Simulation summary

Y₃SbAs₂ (P-3m1, No. 164), (01-12)-oriented surface / r2SCAN+rVV10 / surface formation energy 0.82 J/m2
HfN on nitride planes Al·Al·Al·Al·Al·Al·Al·Al·Al·Al·Al·Al·Al·Al on GaN at −1% strain, In in channel plane 4 / our DFT code (LDA) (remark: planes in order from the GaN) / 2DEG density 46.8 10¹²/cm² / avg. barrier height 1.35 eV / minimum nitride-plane buckling 0.55 Å / depth of the 2DEG in the channel 7.30 Å
cubic perovskite barium zirconate / r2SCAN+rVV10 / heat of formation -3.67 eV per atom [experiment: formation enthalpy -1779 kJ/mol (cubic perovskite, powder, 298.15 K, bomb calorimetry)]
anion-first junction between GaInPAs and underlying Ga₃InAs₄ held at +0.2% strain / PBEsol / magnitude of the barrier strain 0.217 %
alpha-scandium, (11-20)-oriented surface / PBE / surface formation energy 1.26 J/m2
PtSm₂BaO₅ (P4/mbm, No. 127) / r2SCAN / incompressibility 143 GPa
CaBaSi (Pnma, No. 62), (100)-oriented surface / r2SCAN+rVV10 / surface formation energy 0.68 J/m2
PdRb₂Te₂ (Immm, No. 71), (010)-oriented surface / r2SCAN+rVV10 / surface formation energy 0.47 J/m2
KCu3S2 (C2/m), element: Cu, temperature: 600, vacancies: 0 / PET-MAD corrected by r2SCAN, by classical dynamics (remark: an upper limit) / log₁₀ Cu-ion conductivity (or upper bound) of the defect-free crystal at 600 K from MD with a DFT-corrected potential -3.20 S/cm
Mo₄MgB₄ (P-4m2, No. 115) / r2SCAN+rVV10 / heat of formation -0.45 eV per atom
GaZnTeI (P-3m1, No. 164) / r2SCAN+rVV10 / total magnetic moment per atom 0.00 μB per atom
Cu3Zn2S4 (Pm) / PBEsol / V/N 17.2 A^3/atom
TbBe2Si2 (I4/mmm), (116) surface / r2SCAN / vacuum work function 3.99 eV
Cd₂GeO₄ (cadmium orthogermanate) (Fddd, No. 70) / r2SCAN / total magnetic moment per atom 0.00 μB per atom
SnTaCo₂ (Fm-3m, No. 225) / PBEsol / ⟨γ⟩_Wulff 1.70 J/m2 / flatness of the crystal's equilibrium form 1 / elongation of the crystal's equilibrium form 1 / energy of formation for a particle 5 nanometres in size 0.034 eV per atom
NC–Si–O–Si–CH3 dimers at +0.5% strain / VASP (PBE, initial state) / N 1s binding energy shift -0.35 eV / Si 2p core-level shift of the left atom 0.79 eV